First-principles data

When GeSc₂Te₄ (Fmmm) is calculated with DFT-PBEsol, the energy relative to the I4̄m2 ordering is 26.89 meV atom⁻¹.
We ran DFT-PBEsol on Ta₂Zr₃Al (R32) and found that its formation energy is 0.04 eV per atom.
When Cr₂SbTe (P6̄m2) ((0001)-plane biaxial strain: +2.4%, cell clamped out of plane) is calculated with hybrid DFT (HSE06), the calculated energy gap is 0.00 eV.
When InAlPAs (Pmm2) is calculated with GW (G₀W₀@PBE), the calculated minimum direct energy gap is 1.401 eV.
We ran optB88-vdW on Ruddlesden-Popper barium orthoplumbate and found that its cell volume per atom is 18.6 Å^3/atom. Measurements on it find a volume of 17.44 Å³/atom (diffraction).
When zinc-blende gallium monoarsenide (F4̄3m) is calculated with DFT (r2SCAN) (remark: doubtful: it includes the strain energy of another functional's geometry), the formation energy is -0.46 eV per atom. Measurements on it find a formation enthalpy of -17 kcal/mol (298 K).
We ran DFT (LDA) on K₃CrF₆ (Fm3̄m) and found that its magnetization M is 0.30 μ_B/atom.
When PbZrO3 (Pm-3m) (on the lattice of PbTiO3) is calculated with PET-MAD-S 1.6 (machine-learned potential), the Hill shear modulus is 125.2 GPa, the VRH Young's modulus is 332.0 GPa, the c11 is 631.3 GPa, the c12 is 159.9 GPa and the c44 is 79.67 GPa. In experiments on unstrained PbZrO3 (cubic perovskite, Pm-3m), the C11 is 212 GPa (single crystal, paraelectric phase, 151 K above Tc, slightly clamped, Brillouin light scattering) and the C44 is 62.6 GPa (single crystal, paraelectric phase, close to the antiferroelectric transition temperature, Brillouin light scattering).
When a 2D slab of BiSbGa₂Te₆ (+1.5% in-plane biaxial strain) is calculated with WC, the calculated minimum direct energy gap is 0.558 eV.
When Ti₂IrNiSi₂ (P2₁/m) (uniaxially strained by +1.5% along [001]) is calculated with DFT (r2SCAN), the strain energy is 2.190 meV atom⁻¹ and the uniaxial tensile stress (negative in compression) is 3.704 GPa.
When Y₂CuGa₈ (P4/mmm) (uniaxially strained by +0.5% along [100]) is calculated with DFT (LDA), the average DOS within approximately ±0.4 eV of the Fermi level is 0.371 states/eV per atom.
We ran PET-MAD-S 1.6 (machine-learned potential) on Ti2TaNbSi8 (Cm) (remark: without LO-TO splitting) and found that its highest-frequency Γ mode without LO–TO splitting is 457 cm^-1.
We ran r²SCANh on titanium(IV) oxide(B) and found that its calculated minimum direct energy gap is 4.196 eV. Experiment gives TiO2 (anatase, I41/amd) a smallest direct gap of 3.5 eV.
We ran PBE+D3(BJ) on Mo₂W₂Se₇Te (P3m1) and found that its CBM effective mass is 0.60 m₀.
When CaCuSnO4 (I4mm) is calculated with DFT-PBEsol, the length of lattice vector a is 3.763 angstrom, the c is 11.53 angstrom, the calculated density is 5.827 g/cm3 and the average distance from each atom to its closest neighbor is 2.043 angstrom.
We ran DFT-PBE on PbSi₂C₂Sn (Imm2) (remark: doubtful: it includes the strain energy of another functional's geometry) and found that its formation energy is 0.28 eV per atom.
When Ba2NbTiO6 (P4/mmm) is calculated with DFT-PBEsol, the elastic-constant Debye temperature TD is 577.4 K.
We ran PET-OMAD-S (machine-learned potential) on ordered InP₀.₇₅As₀.₂₅ (I4̄2m) and found that its Hill shear modulus is 30.14 GPa, its VRH Young's modulus is 77.79 GPa, its c11 is 87.42 GPa, its c12 is 49.10 GPa, its c13 is 49.05 GPa and its c33 is 87.66 GPa.
We ran DFT (r2SCAN) on SrNiCO₄ (Ccc2) and found that its highest spin magnetic moment among all atomic sites is 1.590 μB.
When a 2D slab of BiSb₃Se₄Te₂ (+0.8% in-plane biaxial strain) is calculated with DFT-PBE, the strain energy is 0.858 meV atom⁻¹ and the mean in-plane stress (σxx + σyy)/2 (negative in compression) is 0.571 N/m.
We ran DFT-PBE on MgCuSbBr (P4/mmm) and found that its formation energy is -0.20 eV per atom.
When AgInI₂ (I4/mcm) (+1% (110) biaxial strain) is calculated with MACE-MPA-0 (machine-learned potential), the cell volume per atom is 35.5 Å^3/atom.
When PdAg5Sn2 (Pmm2) (+1% biaxial strain in the (100) plane) is calculated with MACE-MPA-0 (machine-learned potential), the cell volume per atom is 19.1 Å^3/atom.
We ran DFT-PBE on rubidium triiodoplumbate (Pm3̄m) (at a pressure of 2 GPa) and found that its calculated minimum direct energy gap is 1.087 eV.
When a sheet of HfSn3S8 (-1% biaxial strain in its plane) is calculated with DFT-PBE, the ionization energy is 6.76 eV.
We ran GFN1-xTB (tight binding) on a sheet of W2MoS6 (+0.8% uniaxial strain in its plane, at right angles to a shortest lattice vector) and found that its calculated energy gap is 1.77 eV.
We ran DFT-PBE on Fe₃CoNi₂ (C2/m) (+1% (001) biaxial strain) and found that its cell volume per atom is 11.4 Å^3/atom.
When TaTiS₄ (P6̄m2) is calculated with DFT-PBE (remark: doubtful: it includes the strain energy of another functional's geometry), the formation energy is -1.17 eV per atom.
We ran hybrid DFT (HSE06) on MgZnPI (P3m1) (+0.8% (0001) biaxial strain) and found that its calculated minimum direct energy gap is 1.699 eV.
When YIn5N6 (P-3m1) is calculated with rSCAN (remark: doubtful), the hole effective mass mh* harmonically averaged over directions is 0.461 m₀.
We ran DFT-PBEsol on Hf₂CS MAX phase (P6₃/mmc) and found that its cell volume per atom is 14.6 Å^3/atom.
We ran DFT-PBEsol on Fe₂Co₂PtNi (Amm2) ((010)-plane biaxial strain: +2.4%, cell clamped out of plane) (remark: doubtful) and found that its strain energy is 18.63 meV atom⁻¹.